{"compound": "MgSnO2", "space_group": "#40", "system": "(100) surface, 14.5 Å thick film", "method": "HSE06", "calculated bandgap [eV]": 2.81}
{"compound": "Ni3PdB2", "space_group": "#6", "method": "r2SCAN", "calculated bandgap [eV]": 0.00}
{"compound": "Hf5ZrRu6", "space_group": "#65", "system": "(010) surface, 6.8 Å thick film", "method": "HSE06", "calculated bandgap [eV]": 0.00}
{"compound": "CuBiO2", "space_group": "#12", "system": "(010) surface, 9.0 Å thick film", "method": "HISS", "calculated bandgap [eV]": 2.49}
{"compound": "TiW2NbO8", "space_group": "Cmmm", "method": "HISS+SOC", "calculated bandgap [eV]": 0.00}
{"compound": "Sc4Pd2Ag", "space_group": "#166", "method": "HSE06", "calculated bandgap [eV]": 0.00}
{"compound": "Hf2Nb2CN3", "space_group": "P2/m", "system": "(110) surface, 5.3 Å film", "method": "HSE06", "calculated bandgap [eV]": 0.00}
{"compound": "NiCuF6", "space_group": "#148", "method": "r2SCAN", "remark": "doubtful", "calculated bandgap [eV]": 0.00}
{"compound": "TiAl2", "space_group": "Pmmn", "system": "(100) surface, 7.7 Å film", "method": "LDA", "calculated bandgap [eV]": 0.00}
{"compound": "Zr2IrPtCu2Al2", "space_group": "#115", "method": "vdW-DF-C09", "calculated bandgap [eV]": 0.00}
{"compound": "RuCo2CuAl4", "space_group": "#139", "system": "(100) surface, 9.8 Å thick film", "method": "r2SCAN+rVV10", "calculated bandgap [eV]": 0.00}
{"compound": "Sc6As4TeS", "space_group": "#12", "method": "HSE06", "calculated bandgap [eV]": 0.00}
{"compound": "MgCu2Zn3O6", "space_group": "P31m", "method": "MVS", "calculated bandgap [eV]": 0.00}
{"compound": "CdZnSSe", "space_group": "#31", "method": "HISS", "calculated bandgap [eV]": 2.66, "measured": "Cd0.5Zn0.5S0.5Se0.5 (wurtzite, P63mc): band gap = 2.45 eV (film, 300 K, optical transmission)"}
{"compound": "La2IrAg", "space_group": "#166", "system": "(11-20) surface, 12.6 Å thick film", "method": "HSE06", "calculated bandgap [eV]": 0.00}
{"compound": "Y2SiSe", "space_group": "R-3m", "system": "(11-20) surface, 6.1 Å film", "method": "HSE06", "calculated bandgap [eV]": 0.00}